DFT results

Formula	Symmetry	Case	Method	Remark	Result	observed
NiAg	P-6m2	(11-20) surface, 5.4 Å film	LDA	doubtful	electronic density of states near the Fermi level (within about 0.2 eV) 1.369 states/eV per atom; highest spin moment of any atom 0.552 μ_B	-
alpha-Sr2CrO4	I4/mmm	(001) surface, 6.3 Å film	PBE	-	electronic density of states near the Fermi level (within about 0.2 eV) 0.416 states/eV per atom; DOS spin polarization near EF 98.14 %; highest spin moment of any atom 1.715 μ_B	-
orthorhombic NiCoGeSi(010) surface	Pmc2_1	11.6 Å thick film	r²SCAN	-	electronic density of states near the Fermi level (within about 0.2 eV) 0.321 states/eV per atom	-
bct In	-	-	PBE	-	electronic density of states near the Fermi level (within about 0.2 eV) 0.464 states/eV per atom; average electron speed at the Fermi level 14.34 10⁵ m/s	-
IrCoGeSi	P21	(001) surface, 9.4 Å film	r²SCAN	-	electronic density of states near the Fermi level (within about 0.2 eV) 0.677 states/eV per atom	-
rhombohedral TiOF(0001) surface	R-3m	11.5 Å thick film	PBEsol	-	electronic density of states near the Fermi level (within about 0.2 eV) 0.717 states/eV per atom; DOS spin polarization near EF 95.40 %; highest spin moment of any atom 0.940 μ_B	-
α-Ta2C	P-3m1	-	LDA	-	electronic density of states near the Fermi level (within about 0.2 eV) 0.240 states/eV per atom; average electron speed at the Fermi level 4.229 10⁵ m/s	-
hexagonal ordered Zr0.5Ti0.5N(11-20) surface	P-6m2	9.2 Å thick film	PBEsol	-	electronic density of states near the Fermi level (within about 0.2 eV) 0.545 states/eV per atom	-
tetrataenite (FeNi)	-	-	PW91	-	electronic density of states near the Fermi level (within about 0.2 eV) 0.583 states/eV per atom; average electron speed at the Fermi level 4.902 10⁵ m/s; DOS spin polarization near EF -42.63 %; highest spin moment of any atom 2.581 μ_B	FeNi (alloy, Fm-3m): ordered moment = 2.6 μB (for Fe, neutron diffuse scattering)
trigonal TiSSe	P3m1	2D slab, 1 layer thick	optB88-vdW	-	electronic density of states near the Fermi level (within about 0.2 eV) 0.258 states/eV per atom	-
L10 CuAu(110) surface	P4/mmm	4.0 Å thick film	LDA	-	electronic density of states near the Fermi level (within about 0.2 eV) 0.333 states/eV per atom	-
NiSi	-	(001) slab, ca. 9 Å thick	r²SCAN	-	electronic density of states near the Fermi level (within about 0.2 eV) 0.282 states/eV per atom	-
α-VSr2O4(001) surface	I4/mmm	19.1 Å thick film	PBE	-	electronic density of states near the Fermi level (within about 0.2 eV) 0.361 states/eV per atom; DOS spin polarization near EF 84.53 %; highest spin moment of any atom 0.834 μ_B	-
tetragonal Cu2SrSb2	P4/nmm	-	r²SCAN	-	electronic density of states near the Fermi level (within about 0.2 eV) 0.307 states/eV per atom	-
ScMg3	-	(111) slab, ~8 Å thick, outermost Mg replaced by Al	PBE	-	electronic density of states near the Fermi level (within about 0.2 eV) 0.917 states/eV per atom	-
orthorhombic Co2MoB4(001) surface	Immm	18.6 Å thick film	PBE	-	electronic density of states near the Fermi level (within about 0.2 eV) 0.364 states/eV per atom	-
SnSi	-	(100) film, about 11 Å thick	PBE	-	electronic density of states near the Fermi level (within about 0.2 eV) 0.429 states/eV per atom	-
orthorhombic CuNi2Ir(110) surface	Pmmm	8.5 Å thick film	optB86b-vdW	-	electronic density of states near the Fermi level (within about 0.2 eV) 1.556 states/eV per atom; DOS spin polarization near EF -18.43 %; highest spin moment of any atom 0.374 μ_B	-
orthorhombic TaTiSi4	Amm2	-	PBE	-	electronic density of states near the Fermi level (within about 0.2 eV) 0.429 states/eV per atom	-
orthorhombic PdPtGeSi(100) surface	Pmn2_1	3.6 Å thick film	PBE	-	electronic density of states near the Fermi level (within about 0.2 eV) 0.577 states/eV per atom	-
orthorhombic Ta3B4	Immm	-	WC	-	electronic density of states near the Fermi level (within about 0.2 eV) 0.261 states/eV per atom	-
monoclinic Pd2Pt3(100) surface	C2/m	12.0 Å thick film	WC	-	electronic density of states near the Fermi level (within about 0.2 eV) 1.758 states/eV per atom	-
monoclinic MoWGe2Si2(100) surface	C2/m	8.1 Å thick film	BLYP	-	electronic density of states near the Fermi level (within about 0.2 eV) 0.617 states/eV per atom	-
Mn2AlAs	P21	(100) surface, 4.7 Å film	r²SCAN	-	electronic density of states near the Fermi level (within about 0.2 eV) 0.568 states/eV per atom; DOS spin polarization near EF -29.04 %; highest spin moment of any atom 3.492 μ_B	-
rhombohedral HfSnGe2(11-20) surface	R3m	8.7 Å thick film	PBEsol	doubtful: the cells may differ in a second way, such as a distortion that only some of them made, so their differences needn't come from the stated change	electronic density of states near the Fermi level (within about 0.2 eV) 0.585 states/eV per atom	-
orthorhombic IrSi(001) surface	-	12.6 Å thick film	LDA	-	electronic density of states near the Fermi level (within about 0.2 eV) 0.449 states/eV per atom	-
rock-salt TiC	Fm-3m	-	LDA	-	electronic density of states near the Fermi level (within about 0.2 eV) 0.151 states/eV per atom; average electron speed at the Fermi level 5.562 10⁵ m/s	-
hexagonal NbTa2N3	P-62m	-	PBEsol	-	electronic density of states near the Fermi level (within about 0.2 eV) 0.126 states/eV per atom	-
W3Ge2Si4	C2/m	(100) surface, 6.0 Å film	PBEsol	-	electronic density of states near the Fermi level (within about 0.2 eV) 0.406 states/eV per atom	-
rhombohedral ordered Hf0.5Zr0.5Se2	R-3m	-	r²SCAN	-	electronic density of states near the Fermi level (within about 0.2 eV) 0.219 states/eV per atom	-
rock-salt TiN	Fm-3m	(001) surface, 14.7 Å film	PBEsol	-	electronic density of states near the Fermi level (within about 0.2 eV) 0.440 states/eV per atom	-
trigonal CrTiSb2(11-20) surface	P-3m1	8.1 Å thick film	PBE	-	electronic density of states near the Fermi level (within about 0.2 eV) 0.607 states/eV per atom; DOS spin polarization near EF 3.74 %; highest spin moment of any atom 3.846 μ_B	-